Computed values

Sc₂PdCuAl₄ in Amm2
functional: r²SCAN
interband ε2 (3 eV): 13
interband ε2 (5 eV): 13

Na₂LaBiS₄ in P2/m
functional: r2SCAN+rVV10
electron density of states mass: 0.74 m_e
effective density of conduction states at 300 K: 1.6e+19 per cm³
distance to the next conduction band: 0.52 eV
hole mass: 0.64 m_e
hole density of states mass: 0.83 m_e
effective density of valence states at 300 K: 1.9e+19 per cm³

EuOs₄Sb₁₂ in Im3̄
functional: r2SCAN+rVV10
sizes of spin moments (with spin-orbit coupling, Eu): 6.82 μB
net spin moment (with spin-orbit coupling): 6.07 μB per formula unit

GaSnSbO6 in P-31c
functional: HSE06
calculated band gap: 3.0 eV

Y₆AuSe₃S₂ in C2/m
functional: r²SCAN
elastic constant (C44): 62.0 GPa
elastic constant (C55): 60.2 GPa
elastic constant (C66): 46.4 GPa
elastic constant (C15): -22.1 GPa
elastic constant (C25): 22.1 GPa
elastic constant (C35): -1.9 GPa

C₁₁H₁₆N₂O₂SiW in P1̄
functional: r2SCAN+rVV10
mean Bader charge (N): -0.46 e
mean Bader charge (H): 0.06 e
mean Bader charge (W): 1.70 e
mean Bader charge (Si): 2.92 e
mean Bader charge (C): -0.20 e
mean Bader charge (O): -1.22 e

Zr₅TaGe₄ in P4/m
functional: r²SCAN
permittivity at 633 nm (ε1): 5.5
permittivity at 633 nm (ε2): 17

CaSiN₂ in Cmce
functional: r2SCAN shifted to the HSE06 gap
refractive index at long wavelengths: 2.08
electronic permittivity: 4.34
refractive index at 589 nm: 2.14
birefringence at long wavelengths: 0.028
birefringence at 589 nm: 0.025
Abbe number: 28

C14H11CdClN4S in P-1
functional: r2SCAN+rVV10 shifted to the HSE06 gap
calculated onset above band gap: 0.05 eV
onset of direct absorption at 10 per μm: 3.04 eV
direct absorption at 589 nm: 0.00 per μm
efficiency of an ideal solar cell 0.5 μm thick by direct absorption: 4.3 %

HfCo₁₂B₆ in R3̄m
functional: r²SCAN
calculated band gap: 0.0 eV

SbO₂ in Pna2₁
functional: r2SCAN+SOC
r2SCAN gap with the coupling: 2.62 eV
experimental value: band gap 3.26 eV (powder, UV-vis absorption at room temperature)

LiPH2Se2 in C2/m
functional: r2SCAN+rVV10
nearest neighbours (P–H): 1.41 Å
nearest neighbours (P–Se): 2.17 Å
nearest neighbours (Li–Se): 2.62 Å

La₂MgCu₄Si₃ in P4̄m2
functional: r²SCAN
field gradient Vzz (La): 8.64 ×10²¹ V/m²
field gradient's asymmetry (La): 0.57
quadrupole coupling size (La): 43.0 MHz
highest NQR line (La): 8.91 MHz
field gradient Vzz (Mg): -0.23 ×10²¹ V/m²
field gradient's asymmetry (Mg): 0.00

AgAu₅In₂ in Pbam
functional: r²SCAN
mean Bader charge (Ag): 0.14 e
mean Bader charge (Au): -0.37 e
mean Bader charge (In): 0.85 e

Na₂TlAsBr₆ in R3
functional: r2SCAN+rVV10
mean Bader basin volume (Na): 9.6 Å³
mean Bader basin volume (Tl): 32.1 Å³
mean Bader basin volume (As): 16.1 Å³
mean Bader basin volume (Br): 39.6 Å³

CsScSe₄ in P4/nbm
functional: HSE06
calculated band gap: 0.9 eV